First-principles data

GeSi3 (space group Pmn21), +0.75% biaxial strain in the (001) plane
functional: Tersoff (force field)
E_strained − E_unstrained: 1.013 meV/atom
average in-plane stress (σxx + σyy)/2 (tensile > 0): 1.055 GPa

AgCo3 (space group P-6m2)
functional: EAM (force field)
G_VRH: 51.39 GPa
isotropic Young's modulus in the Voigt–Reuss–Hill (VRH) scheme: 138.8 GPa
elastic stiffness coefficient c11: 224.0 GPa
elastic stiffness coefficient c12: 133.2 GPa
elastic stiffness coefficient c13: 105.1 GPa
elastic stiffness coefficient c33: 257.6 GPa

SnSi2O6 (space group C2), +2% uniaxial strain along [001]
functional: PBEsol
E_strained − E_unstrained: 0.865 meV/atom
σ_uniaxial (tensile > 0): 1.204 GPa

lanthanum yttrium oxide (LaYO3) (space group Cm)
functional: LAK
calculated smallest direct gap: 4.235 eV

Sr2CdWS6 (space group I4/m)
functional: PET-OMat-S (machine-learned potential)
E_f: -1.0 eV/atom

Ti2HfSrBa2O9 (space group Cmmm), +2% biaxial strain in the (001) plane
functional: r2SCAN
unit-cell edge length a: 5.811 Å
lattice parameter b: 17.40 Å
lattice constant c: 3.998 Å
crystal density: 6.413 g/cm3
average nearest-neighbor distance: 2.166 Å
distance from strontium to the closest atom in its first coordination shell: 2.839 Å

γ-GaSe (space group R3m), +1% biaxial strain in the (0001) plane
functional: HSE06@PBE
calculated smallest direct gap: 1.407 eV
lab value: unstrained GaSe (R3m): band gap = 2.0 eV

TaGe3 (space group Pm-3n)
functional: PBE
electronic density of states near the Fermi level (within about 0.2 eV): 0.997 states/eV per atom